DFT results

Crystal; Symmetry; Case; Method; Remark; Result; expt.
ordered In0.4Ga0.6P; R3m; -; SevenNet-l3i5 (machine-learned potential); without LO-TO splitting; maximum zone-center phonon frequency (no LO-TO splitting) 344 cm⁻¹; -
monoclinic hafnium oxide; P21/c; ε_[001] = -1%, uniaxial; DFT-PBEsol; -; "maximum first-shell Hf–neighbour separation r_max 2.207 Å; mean transverse normal strain 0.197 %"; -
Pt2Si3; P63/mmc; (0001) biaxial strain, ε = +2.4%; RPBE; -; atomic volume 17 Å³/atom; -
ordered GaP0.5Sb0.5; P-4m2; 33% unlike-species pairs, P-4m2 ordering; DFT-r2SCAN; -; atomic volume 24 Å³/atom; -
CaBe2Ge2-type SrPt2As2; -; -; MS2; doubtful: it includes the strain energy of another functional's geometry; formation energy from the elements -0.8 eV atom⁻¹; -
B1 scandium nitride; -; [110], [001] shear strain component = +3.38%; DFT-r2SCAN; -; "E(ε) − E(0) 7.294 meV atom⁻¹; τ 6.022 GPa"; -
MgCdAl4O8; F-43m; -; DFT-PBE; -; formation energy from the elements -2.7 eV atom⁻¹; -
NiAs-type aluminum phosphide; P63/mmc; -; DFT-PBEsol; -; "electronic density of states near the Fermi level (within about 0.2 eV) 0.170 states/eV per atom; average vF 5.805 10⁵ m/s; total energy per atom referenced to the wurtzite (B4) structure 164.8 meV atom⁻¹"; -
TiSnS3Se; P3m1; -; MACE-MPA-0+D3(BJ) (machine-learned potential); -; formation energy from the elements -0.9 eV atom⁻¹; -
Ta2W4CN5; P3m1; -; PET-OMat-S (machine-learned potential); -; minimum optical phonon frequency ω_min at the Γ point (imaginary modes negative) 66.43 cm⁻¹; -
MnFe2CoNi2; P2/m; ε_[010] = +1.6%, uniaxial; DFT (LDA); -; total magnetic moment per atom 2.0 μB/atom; -
PbMnTi2O6; P4/mmm; -; DFT-PBEsol; doubtful; reciprocal of the direction-averaged inverse hole effective mass 1.667 m_e; -
ordered Mg0.5Cd0.5S; R3m; (0001) biaxial strain, ε = +1%; DFT-PBE; -; average electron effective mass 0.19 m_e; -
VRe2Sn; Ama2; -; MACE-MPA-0 (machine-learned potential); -; atomic volume 16 Å³/atom; -
HfZr2N3; Cm; -; PET-OMAD-S (machine-learned potential); without LO-TO splitting; maximum zone-center phonon frequency (no LO-TO splitting) 636 cm⁻¹; -
Li2IrO3; C2/m; +1% uniaxial strain along [001]; vdW-DF-cx; -; total magnetic moment per atom 0.2 μB/atom; -
rock-salt germanium monosulfide; -; at p = 5 GPa; MS2; -; atomic volume 18 Å³/atom; GeS (Pnma) at ambient pressure: volume = 20.48 Å³/atom (diffraction)
Ag3NbSe4; Ima2; -; PET-OMAD-S (machine-learned potential); -; "largest normal-mode wavenumber at the simulation cell's Brillouin-zone center 301.3 cm⁻¹; E − E(P-43m ordering) 189.5 meV atom⁻¹"; -
W2N; P-31m; -; DFT-PBEsol; doubtful; electronic density of states near the Fermi level (within about 0.2 eV) 0.517 states/eV per atom; -
lithium hexafluoroarsenate (LiAsF6); R-3; (0001) biaxial strain, ε = -0.8%; PBE0@PBE; -; calculated band gap 9.0 eV; -
Mo3CrN4; P2/m; -; revPBE; doubtful; calculated band gap 0.0 eV; -
AgScV2O6; P4/mmm; -; DFT-PBEsol; -; atomic volume 10 Å³/atom; -
ordered In0.75Ga0.25Te; I422; -; MACE-MPA-0 (machine-learned potential); -; formation energy from the elements -0.3 eV atom⁻¹; -
MgZnSe2; R-3m; -1% uniaxial strain along [0001]; DFT-PBE; -; calculated band gap 0.3 eV; -